{"formula": "TaO2 (tantalum(IV) oxide)", "sg": "P21/c, No. 14", "case": "(001) slab, slab thickness = 10.1 Å", "xc": "r²SCAN+rVV10", "valence band maximum below the vacuum level [eV]": 4.46}
{"formula": "AgAuCl6Fr2(100)", "sg": "I4/mmm, No. 139", "case": "slab thickness = 10.9 Å", "xc": "HSE06", "electron affinity [eV]": 4.71}
{"formula": "V5Mo", "sg": "P-3m1", "case": "W substituting for V (site 1 of 3), 1 in 30", "xc": "MACE-MPA-0 (machine-learned potential)", "substitutional energy [eV]": -0.10}
{"formula": "Mg5PtRh2", "sg": "Pbam, No. 55", "case": "neutral Mg vacancy (13-fold site), 32-site supercell", "xc": "PBEsol", "density of states N(E) averaged over approximately EF ± 0.4 eV [states/eV per atom]": 0.376}
{"formula": "AlCsTe2(100)", "sg": "I4/mcm, No. 140", "case": "slab thickness = 13.4 Å", "xc": "MGGAC", "electron affinity [eV]": 2.65}
{"formula": "orthorhombic CsMnO4", "sg": "Pnma", "case": "(001) surface, 4.0 Å film", "xc": "r2SCAN", "surface energy σ [J/m^2]": 0.12}
{"formula": "CaITeTl", "sg": "R3m, No. 160", "case": "2D sheet, 1-layer", "xc": "r²SCAN+rVV10", "remark": "doubtful", "valence band maximum below the vacuum level [eV]": 6.28}
{"formula": "I3InMn(110)", "sg": "C2/m, No. 12", "case": "slab thickness = 8.5 Å", "xc": "optB88-vdW", "remark": "not the ground state", "largest on-site spin moment [Bohr magnetons]": 4.385}
{"formula": "Ag7Au4Sb", "sg": "C2/m, No. 12", "case": "neutral interstitial Ag, 36-atom supercell, referenced to the pure elements", "xc": "HSE06", "remark": "doubtful: it includes the strain energy of another functional's geometry", "E_f [eV]": 2.44}
{"formula": "AsHfOs", "sg": "P31m, No. 157", "xc": "HSE06", "density of states N(E) averaged over approximately EF ± 0.4 eV [states/eV per atom]": 0.368}
{"formula": "Ag2SeO3 (silver(I) selenite)", "sg": "P21/c, No. 14", "case": "substitutional P on the O site (site 3 of 3), doped with 4.17% phosphorus", "xc": "DSH", "calculated largest Eg near the Fermi energy [eV]": 1.985, "calculated occupied-unoccupied gap [eV]": 1.434, "total spin magnetic moment of the cell [Bohr magnetons]": 1, "largest on-site spin moment [Bohr magnetons]": 0.239, "measured": "undoped Ag2SeO3 (P21/c): band gap 3.72 eV (powder, diffuse reflectance)"}
{"formula": "YPd5Ga", "sg": "P4/mmm", "case": "Al substituting for Ga, 1 in 4", "xc": "r²SCAN+SOC", "density of states N(E) averaged over approximately EF ± 0.4 eV [states/eV per atom]": 0.357}
{"formula": "NbO5Ta", "sg": "Pmc21, No. 26", "xc": "BLYP", "average volume per atom [Å³/atom]": 18.0}
{"formula": "Hf4CN", "sg": "I41md", "case": "(110) surface, 5.3 Å film", "xc": "HSE06", "calculated bandgap energy [eV]": 0.00}
{"formula": "Cd2Hg2SSeTe2", "sg": "Cm, No. 8", "xc": "SevenNet-0+D3(BJ) (machine-learned potential)", "ΔEf [eV per atom]": -0.31}
{"formula": "In4ScY3", "sg": "P4/mmm, No. 123", "xc": "r²SCAN+rVV10", "calculated bandgap energy [eV]": 0.00}
{"formula": "TiNi (nickel titanium)", "sg": "P4/nmm, No. 129", "xc": "HSE06", "calculated bandgap energy [eV]": 0.00, "measured": "TiNi (phase not stated): band gap 0 eV (metallic, no gap)"}
{"formula": "Ga3AlB4N8", "sg": "Cm", "case": "neutral Ga vacancy (site 1 of 2), 32-atom cell, from the pure elements", "xc": "r²SCAN-L", "remark": "doubtful: it includes the strain energy of another functional's geometry", "E_f [eV]": 5.14}
{"formula": "LaPd2Sb2", "sg": "Cmme, No. 67", "case": "substitutional Ca on the La site, 1 in every 6 substituted", "xc": "rev-vdW-DF2", "remark": "doubtful: it includes the strain energy of another functional's geometry", "substitutional energy [eV]": 0.91}
{"formula": "C3HfSi2(100)", "sg": "Imm2, No. 44", "case": "slab thickness = 9.6 Å", "xc": "HLE16", "valence band maximum below the vacuum level [eV]": 5.17}
{"formula": "Mg3RhPt2", "sg": "P-3m1", "case": "Cd substituting for Mg (next to 4 Pt and 4 Rh), 1 in 24", "xc": "HSE06", "density of states N(E) averaged over approximately EF ± 0.4 eV [states/eV per atom]": 0.175}
{"formula": "HgPSb(11-20)", "sg": "P3m1, No. 156", "case": "slab thickness = 7.7 Å", "xc": "N12-SX", "calculated bandgap energy [eV]": 0.71}
{"formula": "GaMg14Zn", "sg": "P-6m2, No. 187", "case": "neutral Mg vacancy (next to 10 Mg and 2 Zn), 48-site supercell", "xc": "HSE06", "remark": "doubtful", "density of states N(E) averaged over approximately EF ± 0.4 eV [states/eV per atom]": 0.309}
{"formula": "Cu2S5Sr2U", "sg": "C2/m, No. 12", "xc": "PBEsol+U", "largest on-site spin moment [Bohr magnetons]": 1.872}